tetragonal ordered Cs0.5Na0.5Br (P4/nmm)
functional: PET-OMAD-S (machine-learned potential)
volume: 37.5 Å³ per atom

Au2Ag6As (Immm)
functional: PET-OMAD-S (machine-learned potential)
volume: 16.9 Å³ per atom

monoclinic Cu5Pd4 (C2/m)
functional: PET-MAD-S 1.6 (machine-learned potential)
volume: 13.1 Å³ per atom

trigonal ordered Ga0.5Al0.5As (P3m1)
functional: SevenNet-0 (machine-learned potential)
volume: 23.7 Å³ per atom

orthorhombic AlNiAuMn (Pmmm)
functional: PBEsol
remark: not the ground state
volume: 13.3 Å³ per atom

monoclinic C5H13Cl3N2Zn (P2_1), pressure: 8 GPa
functional: PET-MAD-S 1.6+D3(BJ) (machine-learned potential)
volume: 8.3 Å³ per atom
experiment: C5H13Cl3N2Zn (P21) at ambient pressure: volume = 11.21 Å³/atom (293 K, diffraction)

MnSeO4 (Cmcm), -2.25% biaxial strain in the (001) plane
functional: PBEsol
volume: 12.8 Å³ per atom
experiment: unstrained MnSeO4 (Pnma): volume = 13.39 Å³/atom (diffraction)

TaPtS2Te2 (P2/m)
functional: vdW-DF-cx
volume: 21.9 Å³ per atom

3R-GaAgO2
functional: HSE06
volume: 12.1 Å³ per atom
experiment: GaAgO2 (Pna21): volume = 13.59 Å³/atom (293 K, diffraction)

monoclinic PbCdAg2S3Te (Cm)
functional: r2SCAN
volume: 27.4 Å³ per atom

tetragonal GaPb2BaO4F (I4/mcm)
functional: r2SCAN
volume: 15.6 Å³ per atom

tetragonal Ga2CuV (P4/mmm)
functional: N12
volume: 13.3 Å³ per atom

tetragonal In3VTi4 (I4/mmm), +2% uniaxial strain parallel to [100]
functional: r2SCAN
volume: 18.0 Å³ per atom

tetragonal PaAsTe (P4/nmm)
functional: SevenNet-l3i5 (machine-learned potential)
volume: 25.6 Å³ per atom

tetragonal Cu2Ba2AsSbF2 (P4mm), biaxial ε_∥ = +2.4%, (001) plane
functional: r2SCAN
volume: 22.0 Å³ per atom

orthorhombic SiSSe (Pmm2)
functional: rev-vdW-DF2
volume: 22.9 Å³ per atom